Calculations on trigonal hafnium tantalum aluminum carbide (HfTaAlC) [P-3m1] with GGA-PBE yield a cell parameter a of 3.186 Å, a lattice parameter c of 14.15 Å, a D_calc of 10.64 g cm⁻³, an average nearest-neighbor distance ⟨dNN⟩ of 2.387 Å, a shortest Al–X distance (X in the first shell) of 2.886 Å and a longest Al bond length in the first coordination shell of 3.186 Å.

With GGA-PBE, we obtain for Ba6MnBi5 [Pmmn] a net spin moment of 0.36 Bohr magnetons per atom.

Calculations on orthorhombic lithium niobium oxide (LiNb2O5) [Cmmm] with optB88-vdW yield an average DOS within approximately ±0.2 eV of the Fermi level of 0.207 states/eV per atom.

With PET-OMat-S (machine-learned potential), we obtain for cubic intermetallic RhCo [Pm-3m] (remark: not the ground state) an energy relative to the Cmmm phase of -57.81 meV per atom.

Calculations on a sheet of NiTe (+3.6% biaxial strain in its plane) with r²SCAN yield an average DOS within approximately ±0.2 eV of the Fermi level of 0.824 states/eV per atom and an average in-plane stress σ2D (+ tensile, − compressive) of 1.574 N/m.

Calculations on cubic mercury iron aluminum selenide (HgFeAl4Se8) [F-43m] (+2.25% biaxial strain in the (001) plane) with PET-OMat-S+D3(BJ) (machine-learned potential) yield a V/N of 22.1 Å³/atom.

With r²SCAN, we obtain for hexagonal BiTeCl [P63mc] a theoretical lowest direct band-gap energy E_dir of 1.484 eV. Measurements on BiTeCl (P63mc) find a band gap of 0.7 eV (polar hexagonal layered, optical spectroscopy).

Calculations on sinoite (Si2N2O) (+1.2% biaxial strain in the (010) plane) with GGA-PBEsol yield a lowest zone-center optical phonon frequency (negative if imaginary) of 171.5 1/cm, an average electronic part of the relative permittivity of 3.392 and a n_avg (long-wavelength limit, mean over directions) of 1.842. Experimentally, unstrained Si2N2O (sinoite, Cmc21) has a refractive index of 1.74 (at 589 nm, least principal value).

Calculations on tetragonal HfZrSi2O8 [I-4m2] (-2.4% uniaxial strain along [100], other dimensions held) with HSE06@PBE yield a theoretical band gap of 7.11 eV.

Calculations on rock-salt VC [Fm-3m] with GGA-PBE yield an average DOS within approximately ±0.2 eV of the Fermi level of 0.574 states/eV per atom and a Fermi-surface average of vF of 4.597 10⁵ m/s.

Calculations on orthorhombic Cs2Tl2Br3Cl3 [Fmm2] with GGA-PBEsol yield a hole effective mass (harmonic mean over directions) of 0.491 m₀.

With PET-OMAD-S (machine-learned potential), we obtain for an ultrathin sheet of GeSnS2Se2 (-2.4% biaxial strain in its plane) a lowest zone-center optical phonon frequency (negative if imaginary) of 75.24 1/cm.

With GGA-PBE, we obtain for gamma′-Co4N a V/N of 10.3 Å³/atom.

Calculations on LaNbS4 [Cm] (at 0.5 GPa) with LDA (remark: doubtful) yield an average DOS within approximately ±0.2 eV of the Fermi level of 0.367 states/eV per atom.

With GGA-PBEsol, we obtain for an ultrathin sheet of GeBrI (remark: doubtful) an electron affinity χ of 4.09 eV.

With PBEsol+SOC, we obtain for an ultrathin sheet of WSSe a hole effective mass (harmonic mean over directions) of 0.382 m₀.

Calculations on m-ZrO2 (+2% uniaxial strain along [001]) with GGA-PBEsol (remark: doubtful) yield a hole effective mass (harmonic mean over directions) of 2.671 m₀.

With r²SCAN, we obtain for luzonite Ga3AlAs4 [P-43m] (+1.2% biaxial strain in the (001) plane) a D_calc of 4.792 g cm⁻³, an average nearest-neighbor distance ⟨dNN⟩ of 2.468 Å, a shortest Ga–X distance (X in the first shell) of 2.471 Å, a longest Ga bond length in the first coordination shell of 2.473 Å and a (001) out-of-plane strain of -1.086 %.

With GGA-PBEsol, we obtain for rhombohedral iron vanadium oxide (FeVO3) [R3c] (+3% biaxial strain in the (0001) plane) (remark: doubtful) a net spin moment of 0.60 Bohr magnetons per atom. Experiment gives unstrained FeVO3 (phase not stated) a saturation moment per atom of 0.03 μB (4.2 K, at 11 kG, weak net moment, vibrating coil magnetometer).

Calculations on trigonal Mg6SeTe5 [P3m1] (+1.8% shear strain between [1-100] and [0001]) with MACE-MPA-0 (machine-learned potential) yield an energy difference ΔE with respect to the unstrained lattice of 0.355 meV per atom and a shear stress σs of 0.191 GPa.

Calculations on monoclinic indium aluminum gallium sulfide (InAlGa2S6) [Cm] (+1.5% uniaxial strain along [010]) with PET-OMat-S (machine-learned potential) yield an energy difference ΔE with respect to the unstrained lattice of 1.485 meV per atom and a uniaxial stress σ (positive in tension) of 1.511 GPa.

Calculations on Ruddlesden-Popper Sr2TiO4 [I4/mmm] (-1.5% biaxial strain in the (100) plane) with PET-MAD-S 1.6+D3(BJ) (machine-learned potential) yield a lowest zone-center optical phonon frequency (negative if imaginary) of 123.1 1/cm.

With SevenNet-l3i5 (machine-learned potential), we obtain for rhombohedral lanthanum lead zirconium oxide (La2PbZrO6) [R-3] a ΔEf of -2.87 eV atom⁻¹.

Calculations on monoclinic SnSi3O8 [C2/m] (at 6 GPa) with HSE06 yield a theoretical band gap of 5.61 eV.

With rSCAN, we obtain for trigonal tantalum niobium nitride (TaNb2N3) [P-3m1] (at 10 GPa) a theoretical band gap of 0.00 eV.

With GGA-PBE, we obtain for Ag9InSnSb [P4mm] (+1.6% uniaxial strain along [110]) an average DOS within approximately ±0.4 eV of the Fermi level of 0.315 states/eV per atom, an energy difference ΔE with respect to the unstrained lattice of 1.094 meV per atom and a uniaxial stress σ (positive in tension) of 1.135 GPa.

Calculations on tetragonal zinc cadmium lead oxide (ZnCdPb2O4) [P4mm] with LDA+U yield a theoretical lowest direct band-gap energy E_dir of 1.456 eV.

With GGA-PBE, we obtain for an ultrathin sheet of tin molybdenum sulfide (SnMoS4) (+1% biaxial strain in its plane) an average nearest-neighbor distance ⟨dNN⟩ of 2.462 Å, a vertical distance between the top and bottom atoms of 3.133 Å, a shortest Mo–X distance (X in the first shell) of 2.404 Å and a longest Mo bond length in the first coordination shell of 2.446 Å.

Calculations on trigonal PbSiCSn [P3m1] (at 4 GPa) with rev-vdW-DF2 yield a V/N of 19.3 Å³/atom.

With GGA-PBE, we obtain for hexagonal Mn2SeTe [P-6m2] a cell parameter a of 3.921 Å, a lattice parameter c of 6.339 Å, a D_calc of 6.225 g cm⁻³, an average nearest-neighbor distance ⟨dNN⟩ of 2.733 Å, a shortest Mn–X distance (X in the first shell) of 2.701 Å and a longest Mn bond length in the first coordination shell of 2.946 Å.

Calculations on O1-NiO2 with PBE+D3(BJ) yield a lowest zone-center optical phonon frequency (negative if imaginary) of 480.6 1/cm.

With PET-OMat-S (machine-learned potential), we obtain for hexagonal intermetallic InCuSn2 [P-6m2] a C44 of 15.04 GPa.